formula, symmetry, case, theory, remark, result, observed
PtAu, P4/mmm, (110) plane strained biaxially by -1%, GGA-PBEsol, without LO-TO splitting, highest phonon wavenumber at q = 0 (without LO–TO splitting) 181 cm^-1, -
Cr6CoCu, P-6m2, keeping the V6CoCu lattice, GGA-PBE, -, magnetic moment 0.28 μ_B/atom, -
FeGa2Te4, P-42m, "biaxially strained by +3% in the (001) plane, cell otherwise fixed", r²SCAN, not the ground state, DOS near EF (about ±0.2 eV) 0.036 states/eV per atom; DOS spin polarization near EF -46.71 %; highest spin magnetic moment among all atomic sites 3.286 μB, -
AuInCl4, C2/m, pressurized to 0.5 GPa, SCAN, -, calculated electronic band gap 1.20 eV, -
AlInO3, R32, -, BLYP, doubtful, orientationally averaged effective hole mass (harmonic average) 1.808 mₑ, -
CdS, P63mc, +1.2% shear strain between [11-20] and [1-100], CHGNet 0.3.0 (machine-learned potential), -, strain energy 0.093 meV/atom; shearing stress 0.174 GPa, -
alpha-germanium(IV) nitride, -, (0001) plane strained biaxially by +4.5%, GGA-PBE, -, calculated electronic band gap 1.19 eV, -
MoSi4C5, P3m1, +0.8% uniaxial strain along [11-20], GGA-PBE, -, DOS near EF (about ±0.2 eV) 0.152 states/eV per atom, -
orthorhombic ytterbium dihydride, -, -, GGA-PBEsol, -, unit-cell parameter c 6.558 Å; D_calc 9.058 g/cm³; mean nearest-neighbour distance 2.233 Å; distance from ytterbium to the closest atom in its first coordination shell 2.171 Å; maximum first-shell Yb–neighbour separation r_max 2.495 Å, "a = 5.875, b = 3.565, c = 6.781 Å (diffraction, on the paper's own axes), density 8.09 g/cm³ (orthorhombic)"
tetragonal PbTiO3, P4mm, +2.4% biaxial strain in the (100) plane, PW91, -, calculated Eg^dir 2.724 eV, -
W2Mo2SSe7, Cm, -, PBE+D3(BJ), -, orientationally averaged effective hole mass (harmonic average) 0.875 mₑ, -
NaAs, P4/mmm, -, MACE-MPA-0 (machine-learned potential), -, bulk modulus B 42 GPa, -
Ga4TeSe2S, P3m1, (0001) plane strained biaxially by -1.5%, PBE+D3(BJ), -, strain energy 4.071 meV/atom; mean in-plane stress σ∥ (positive = tensile) -1.683 GPa, -
InS (indium monosulfide), -, free-standing 2D crystal, PET-MAD-S 1.6 (machine-learned potential), -, average in-plane Young's modulus of the sheet 56.14 N/m, -
K2Na2Mn3O6, P-1, -, PBE+U, -, cell volume per atom 17.1 Å3/atom, -
K2Ag2SeTe, P4mm, +2.4% strain applied along the [001] axis, PET-OMat-S+D3(BJ) (machine-learned potential), without LO-TO splitting, highest phonon wavenumber at q = 0 (without LO–TO splitting) 147 cm^-1, -
HfSiTe (hafnium silicon telluride), P4/nmm, -, vdW-DF-cx, -, lowest optical phonon frequency at Γ (imaginary shown as negative) 70.25 cm^-1, -
ScCu2InO4, C2/m, -, r²SCAN, doubtful, orientationally averaged effective hole mass (harmonic average) 3.550 mₑ, -
CrSb2F12, P-1, -, LDA, -, magnetic moment 0.27 μ_B/atom, -
Th2Ga, I4/mcm, -, r2SCAN+SOC, -, cell volume per atom 27.7 Å3/atom, volume 27.75 Å³/atom (diffraction)
CdSiN2, P-6m2, -, PBE+D3(BJ), -, cell volume per atom 14.4 Å3/atom, -
GeSb2S4, -, free-standing 2D crystal, r2SCAN+rVV10, -, E_f -0.23 eV per atom, -
Sr2ZrPbO6, Amm2, -, GGA-PBE, -, cell volume per atom 15.3 Å3/atom, -
CoAuCu, P3m1, -, GGA-PBE, -, D_calc 12.66 g/cm³; mean nearest-neighbour distance 2.588 Å; length of lattice vector a 2.733 Å; unit-cell parameter c 12.96 Å; average Au-site bond length (12 nearest neighbors) 2.744 Å, -